Calculated properties

Compound; Symmetry; System; Theory; Remark; Maximum site-projected spin moment [μB]; experimental value
Au3PtGdB; P6/mmm, hexagonal; -; PBE+U; -; 6.990; -
CdCo4Fe2Si; R-3m, rhombohedral; -; DFT-PBEsol; -; 2.734; -
Al2TiLaO6; R32, rhombohedral; on the lattice of LaYAl2O6; DFT-HSE06; -; 0.784; -
Ag2EuKAs2; P-3m1, trigonal; -; DFT-r2SCAN; -; 6.320; -
MnO2; P4_2nm, tetragonal; -; mBJ; -; 2.519; MnO2 (rutile, P42/mnm): ordered moment = 2.34 μB (for Mn, neutron scattering)
CoTiSr2O6; P4/mmm, tetragonal; +1.5% uniaxial strain along [001]; DFT-PBEsol; doubtful: the k-mesh, or the interpolation on it, may be too coarse; 1.266; -
Mn2SeTe; P2/m, monoclinic; +1.5% uniaxial strain along [001]; DFT-PBEsol; -; 4.256; -
CoRe2Si; F-43m, cubic; -; HSE03; -; 1.878; -
VCd2Li3O6; C2/m, monoclinic; -; DFT-r2SCAN; -; 0.000; -
VRuFeO6; P4_2nm, tetragonal; -; PBE+U; -; 4.210; -
MnGeO3 ilmenite; -; -; DFT (LDA); -; 4.699; ordered moment = 4.6 μB (for Mn, 4.2 K, time-of-flight neutron powder diffraction)
CoSr2Si2O7; P-42_1m, tetragonal; -; DFT-r2SCAN; -; 2.660; ordered moment = 2.94 μB (single crystal, for Co, 2.3 K, single-crystal neutron diffraction)
FeInF6; P4_2nm, tetragonal; -; DFT-r2SCAN; -; 4.300; -
V6Rb2O13; C2/m, monoclinic; -; PBE+U; -; 1.240; -
MnCdS2; P3m1, trigonal; -; DFT-PBE; not the ground state; 4.799; -
Re2Mn5O12; C2/m, monoclinic; -; PBE+U; -; 4.540; -
Cs2K4Mn2O7; Pc; -; DFT-r2SCAN; -; 2.610; -
MgCo4O5; I-4; -; DFT-PBE; -; 2.481; -
V2BiNaO6; P1, triclinic; -; PBE+U; -; 0.990; -
MnNa2SiO5; P4/nmm, tetragonal; -; PBE+U; -; 3.010; -
CrPdAsO4; C2/c, monoclinic; -; PBE+U; -; 3.720; -
HgMn2Te3; I-4m2, tetragonal; spins alternating (110) planes; DFT-PBE; -; 4.024; -
RuYbBa2O6; Fm-3m, cubic; -; DFT-PBEsol; "doubtful: the smearing may have much effect on the result; 4f moments left out"; 1.849; ordered moment = 2.57 μB (for Ru, 10 K, neutron powder diffraction)
Fe3Os9B5; Amm2, orthorhombic; -; DFT-PBE; -; 2.480; -